Simulation summary

Crystal	Space group	System	Method	Remark	Result	experiment
Er3O2F5	Pnma	-	r²SCAN+rVV10	-	shear modulus 58 GPa; Young's modulus 150 GPa	-
AuGeSe	Pbcn	-	r²SCAN+D4	-	shear modulus 23 GPa; Young's modulus 60 GPa	-
Zn₂GeSiAs₄(101) slab	No. 82	-	r²SCAN+rVV10	-	γ_surf 0.94 J/m²	-
YSc₅Pd₆(110) slab	No. 123	-	DFT (r2SCAN)	-	γ_surf 1.24 J/m²	-
dihafnium silicide(101) slab	No. 140	slab: large	RPBE	-	DFT (RPBE) adsorption energy for H* -0.90 eV	-
LiBa2ScO4	P4/mmm	-	hybrid DFT (HSE06)	-	computed electronic band gap 3.17 eV	-
Sc4Ti3SnO14	R-3m	(10-11) surface	DFT (r2SCAN)	-	γ_surf 0.83 J/m²	-
GeSiO₄	No. 152	-	hybrid DFT (HSE06)	-	net magnetization 0.00 μB/atom	-
Sr4Bi3	I-43d	(110) surface	DFT (r2SCAN)	-	γ_surf 0.57 J/m²	-
NaSmTe₂	No. 166	-	DFT (r2SCAN)	4f moments left out	net magnetization 0.00 μB/atom	-
AlSn₁₅O₃₂(001) slab	No. 69	-	DFT (r2SCAN)	-	γ_surf 1.25 J/m²	-
Ca₃Ir	No. 62	neutral Ir vacancy	DFT (r2SCAN)	-	total magnetic moment difference (cell with one vacancy minus perfect cell) 0.00 μB	-
Sr₂₄SnGe₇O₄₀	No. 44	-	r²SCANh	-	ΔEf -2.74 eV/atom	-
Bi₆Ti₃WO₁₈	No. 1	-	DFT (r2SCAN)	-	ρ 8.44 g/cc; energy above the lowest-energy combination of other phases 0 meV/atom; E_coh per atom 5.25 eV/atom	-
TaPt₄	No. 87	-	r²SCAN+rVV10	-	ΔEf -0.60 eV/atom	-
Dy₃Co₃Cu(021) slab	No. 63	-	DFT (r2SCAN)	-	vacuum work function 2.99 eV	-
LuZrRu₂	No. 225	-	DFT (r2SCAN)	-	B0 168 GPa	-
Sc3IrC4	C2/m	-	DFT (r2SCAN)	-	elongation of the equilibrium crystal habit 1.02; particle flatness (Wulff model) 1.25; area fraction of the dominant facet family in the Wulff shape 44 %; ⟨γ⟩_Wulff 1.679 J/m²; ΔEf (5 nm particle) -0.460 eV/atom; Wadell sphericity of the Wulff polyhedron 0.87	-
Mg₁₇GaAl₁₁H	No. 1	NSP calculation	DFT (r2SCAN)	-	mean atomic volume 19.1 Å3/atom	-
α-gallium oxide	-	NSP calculation	DFT (r2SCAN)	-	mean atomic volume 9.6 Å3/atom	Ga2O3 (C2/m): volume 10.44 Å³/atom (273 K, diffraction)
Cu2HgSiS4	Pmn21	-	DFT (r2SCAN)	-	ρ 5.23 g/cc; energy above the lowest-energy combination of other phases -2 meV/atom; E_coh per atom 3.59 eV/atom	density 5.2271 g/cm³ (orthorhombic, X-ray density)
orthorhombic MnAl₆	-	-	r²SCAN, from the Fermi surface	-	average plasma frequency 3.07 eV	-
K2NiF4-type calcium orthogermanate	-	-	hybrid DFT (HSE06)	-	mean atomic volume 11.6 Å3/atom	Ca2GeO4 (Pnma): volume 14.46 Å³/atom (295 K, diffraction)
CeHoSi	I4/mmm	-	r²SCAN+rVV10	4f moments left out; the magnetic order is undecided	maximum atomic magnetic moment μ_max 0.46 μB; magnetisation μ0M 0.12 T; absolute DOS spin polarization at EF 33 %; energy by which FM order is favored over the best competing order 0.0 meV per magnetic atom	-
A-site-ordered perovskite DyCu₃Mn₄O₁₂	-	-	DFT (r2SCAN)	4f moments left out	net magnetization 0.50 μB/atom	-
MnCo₅Ga₄	No. 123	-	DFT (r2SCAN)	-	elongation of the equilibrium crystal habit 1.01; particle flatness (Wulff model) 1; ⟨γ⟩_Wulff 1.79 J/m²; ΔEf (5 nm particle) -0.023 eV/atom	-
LaCu₅Sn	No. 194	-	DFT (r2SCAN)	-	mean atomic volume 16.1 Å3/atom	-
Mg₅Rh₂	No. 194	-	revTPSS	-	ρ 4.29 g/cc; electronic density of states at the Fermi level N(EF) 0.34 per eV per atom	-
platinum digermanide	No. 58	-	DFT (r2SCAN)	-	ρ 10.64 g/cc; energy above the lowest-energy combination of other phases 16 meV/atom; E_coh per atom 4.80 eV/atom; electronic density of states at the Fermi level N(EF) 0.34 per eV per atom	-
Ba₆SnNb₄O₁₈	No. 166	-	hybrid DFT (HSE06)	-	mean atomic volume 14.2 Å3/atom	-
Mg2GaSbN4	Pc	-	DFT (r2SCAN)	-	net magnetization 0.00 μB/atom	-
CoBe₃	No. 139	-	DFT (r2SCAN)	-	mean E_vac for a set of vacancies 1.64 eV	-